DFT results

formula	symmetry	case	measured	functional	remark	electron effective mass m* [m₀]
Ta2Se5	#59	biaxial ε_∥ = -3%, (001) plane	-	rVV10	-	0.28
C22H12S4	#2	-	-	SG4	-	3.65
TiCu2Se2Te	#44	biaxial ε_∥ = -1.5%, (001) plane	-	mBJ	-	1.15
He	#229	-	-	GLLB-SC	doubtful	1.52
Ga5Al3P8	Amm2	-	-	GGA-PBEsol	doubtful	0.36
Mo3WSe8	#187	-	-	MGGAC	-	0.61
AlNa2H5	#123	(110) biaxial strain, ε_∥ = +3.6%, ε_⊥ = 0	-	EV93	-	0.48
RbBrF	#139	keeping the RbClF lattice	-	DFT-LDA	-	0.94
Cd3Be5S4Se4	P3m1	at 4 GPa	-	HSE	-	0.34
CaPb2Te3	Immm	-	-	WC	-	0.16
wurtzite InP	P63mc	+2.25% shear strain between [0001] and [1-100]	InP (P63mc): electron mass = 0.078 m_e (nanostructure, along c, magneto-photoluminescence up to 29 T)	HSE	-	0.09
C16H30Si2	#2	at 2 gigapascals	-	DFT-LDA	doubtful	3.56
Bi2Si2O7	#227	-	-	TM	-	0.37
hexagonal diamond Si	P63/mmc	+1.5% shear strain between [11-20] and [0001]	unstrained Si (phase not stated): electron mass = 0.19 m_e (smallest effective mass)	HSE	doubtful	0.27
CdCu2SiS2Te2	#5	-	-	r²SCAN	-	0.15
BaInGaO4	Imma	-	-	r²SCAN	-	0.30
Cd2GeS4	#121	-	-	vdW-DF-cx	-	0.22
cubic PbCsCl3	#221	biaxial ε_∥ = -3%, (001) plane	-	SCAN	-	0.26
CdBeSe2	#122	-	-	DFT-LDA	-	0.16
C34H20F4O2	#2	at 3 gigapascals	-	mBEEF	doubtful	1.97
Zn2RbBr5	#5	keeping the RbZn2I5 lattice	-	GGA-PBEsol	-	0.42
CdZn4S2Se3	R3m	+2.4% biaxial strain in the (0001) plane	-	GGA-PBEsol	-	0.10
SiGe7	#115	-	-	r²SCAN	-	0.12
VTl2SCl5	#107	keeping the Tl2TaSCl5 lattice	-	rMS-RPBEl	-	4.32
Al5GaSbAs5	#25	shear strain of +3% between the [100] and [010] directions	-	PBEsol+D3(BJ)	doubtful	0.19
NiRbCsH4	#119	-	-	r²SCAN	-	0.63
CuKRbP	#11	-	-	DFT-LDA	-	0.40
NaLi2Rh3S6	R-3	+1.6% uniaxial strain along [0001]	-	r²SCAN	doubtful	0.61
NaRb2NF6	#225	keeping the Cs2NaNF6 lattice	-	AK13	-	3.98
Al2In3P4Sb	#160	-	-	GGA-PBEsol	-	0.08
ZnCd3Se4	#160	-	-	BEEF-vdW	-	0.06
AlCoMnTa	#216	-	-	r²SCAN	-	1.09